[DFT (r2SCAN)] β-Ge3N4 (#176), under +1.2% shear between [1-100] and [11-20]: calculated smallest direct gap = 2.663 eV
[optB86b-vdW] orthorhombic ordered Ga0.5Al0.5BN2 (#38), ε_biax = -1.5% in the (001) plane: calculated smallest direct gap = 3.374 eV
[evGW0@r2SCAN] wurtzite BeTe (P63mc), +1.5% biaxial strain in the (11-20) plane, other dimensions held: calculated smallest direct gap = 3.990 eV [experiment: unstrained BeTe (F-43m): smallest direct gap 4.2 eV]
[hybrid DFT (HSE06)] orthorhombic ordered Sc0.25Al0.75N (#38): calculated smallest direct gap = 4.387 eV
[WC] wurtzite BP (P63mc), +3% uniaxial strain along [11-20]: calculated smallest direct gap = 2.352 eV [experiment: BP (F-43m): smallest direct gap 4.25 eV (film, photo- and electroreflectance)]
[TPSSh] rhombohedral Sc6WO12 (#148), under +3.6% shear between [1-100] and [0001]: calculated smallest direct gap = 4.371 eV
[rev-vdW-DF2] tetragonal AgZn2AlTe4 (#121): calculated smallest direct gap = 0.846 eV
[DFT (r2SCAN)] triclinic LiInSnTe3Se (#1): calculated smallest direct gap = 1.483 eV